In experiments on CuGaTe2 (I-42d), the band gap is 1.24 eV (at about 300 K).
Task: estimate the LDA result for chalcopyrite CuGaTe2 [I-42d] (compare: mixture).
Answer: calculated Kohn–Sham gap in the local-density approximation (LDA) 0.39 eV